K2Be2Si6O15 (Cmc21): theory against experiment

Volume
- lab: 13.21 Å³/atom (diffraction)
- calculated, r2SCAN: 13.29 Å³/atom